DFT results

monoclinic Al2GaTe3 (space group C2/m)
functional: HSE06
calculated band gap: 2.01 eV

Th3SbN3 (space group C2/m)
functional: G0W0@r²SCAN (with r²SCAN's spin-orbit coupling added)
smallest direct bandgap in single-shot GW (G₀W₀) with spin–orbit effects: 1.66 eV
smallest vertical gap minus band gap by single-shot GW including spin-orbit effects: 0.34 eV

trigonal IrGa7In6Cu14O28 (space group P-3)
functional: r²SCANh
calculated band gap: 1.69 eV

tetragonal Au4Cu7Pt20Ir (space group P4/mmm)
functional: r2SCAN
heat of formation: -0.06 eV per atom

(10-11) trigonal SnRh3Li2 surface (space group P-3m1)
functional: r²SCAN+rVV10
specific surface energy: 1.84 J m-2

monoclinic V12Cu5O30 (space group C2/m)
functional: r2SCAN
remark: the magnetic order is undecided
largest atom-resolved magnetic moment: 0.64 μ_B
Js: 0.11 T
magnitude of the spin polarization at the Fermi level: 100 %
energy of the lowest non-ferromagnetic order relative to the ferromagnetic state: 2 meV per magnetic atom

rhombohedral InMoP3O12 (space group R-3)
functional: r2SCAN
volume: 14.1 Å3/atom

orthorhombic Nb4Ca3CsO13 (space group Pmc2_1)
functional: r2SCAN
volume: 14.0 Å3/atom

Li2TiN2 (space group P-3m1)
functional: r2SCAN
bulk modulus B0: 136 GPa

ScB3C3 (space group P-62m)
functional: HSE06
calculated direct band gap: 1.42 eV

(100) cubic Ti3Zn2O8 surface (space group P4_332)
functional: r2SCAN
remark: on (100), C next to Zn, H to O
r2SCAN energy of CH4 fragments coadsorbed on neighboring sites: -0.01 eV

orthorhombic V3HfC (space group Pnma)
functional: r2SCAN
heat of formation: -0.34 eV per atom

Rb2AgSbO4 (space group P4/mmm)
functional: DD-r²SCANH with spin-orbit coupling
calculated band gap: 2.13 eV

YInSe3 (space group Cmc21)
functional: DD-r²SCANH with spin-orbit coupling
calculated band gap: 2.58 eV

trigonal ordered Mg0.5Zn0.5S (space group P3m1)
functional: a hybrid's calculation of manganese's light (HSE06 ΔSCF on r²SCAN+U's structure, scaled to measurement)
emission energy Eem of Mn²⁺: 1.9 eV

AuAlF8 (space group P21)
functional: r²SCAN+rVV10
volume: 12.4 Å3/atom

rhombohedral InNaSe2 (space group R-3m)
functional: r²SCAN+rVV10
hydrogenic donor binding energy: 28.1 meV
donor Bohr radius: 17.1 Å
static relative permittivity εr screening a point charge: 14.9

monoclinic BiBa3O5 (space group C2/m)
functional: G0W0@r²SCAN (with r²SCAN's spin-orbit coupling added)
smallest direct bandgap in single-shot GW (G₀W₀) with spin–orbit effects: 1.68 eV
smallest vertical gap minus band gap by single-shot GW including spin-orbit effects: 0.69 eV

Sc2Hf3O3 (space group P63/mmc)
functional: r2SCAN
modulus of rigidity (G): 81 GPa
Young's modulus E: 208 GPa

orthorhombic InCdNaI2Br2 (space group Pnma)
functional: r2SCAN
ρ_calc: 3.95 g/cm³
energy relative to competing phases: 50 meV/atom
cohesive energy Ec: 2.40 eV per atom

Ga2AlP3 (space group P3m1)
functional: r2SCAN
bulk modulus B0: 89 GPa

trigonal Cu4NaK3Se4 (space group P-3m1), gap: HSE06, wavelength: 589, thickness: 500
functional: r²SCAN with spin-orbit coupling, by independent particles and with the shift to HSE06's gap, where absorption reaches 1 per μm
absorption onset (α = 1 μm⁻¹) with SOC: 1.33 eV

monoclinic VP2O7 (space group C2/c)
functional: r²SCAN+U
heat of formation: -2.44 eV per atom

LiY2AgTe4 (space group P21)
functional: HSE06
calculated band gap: 1.48 eV

D019 MgCd3 (space group P63/mmc), (10-11) surface
functional: r²SCAN+rVV10
specific surface energy: 0.85 J m-2

trirutile Ta2MgO6
functional: r2SCAN
heat of formation: -3.15 eV per atom

(001) orthorhombic SnBa2Se3F2 surface (space group Pnma)
functional: r²SCAN+rVV10
specific surface energy: 0.48 J m-2

triclinic (H3O)8NiSn3Cl24·32H2O (space group P-1)
functional: r²SCAN+rVV10
ρ_calc: 1.95 g/cm³
energy relative to competing phases: 2 meV/atom
cohesive energy Ec: 3.42 eV per atom

orthorhombic PdMg2Ba (space group Cmcm)
functional: r2SCAN
heat of formation: -0.43 eV per atom

rhombohedral Ga2CaAs2 (space group R-3m)
functional: r²SCAN+rVV10
modulus of rigidity (G): 45 GPa
Young's modulus E: 109 GPa

(11-20) rhombohedral Ta4AlS8 surface (space group R3m)
functional: r2SCAN
molecular CH4 adsorption energy (DFT, r2SCAN): -0.45 eV

tetragonal Ta2Hf2C3N (space group P4/mmm)
functional: r2SCAN
heat of formation: -1.09 eV per atom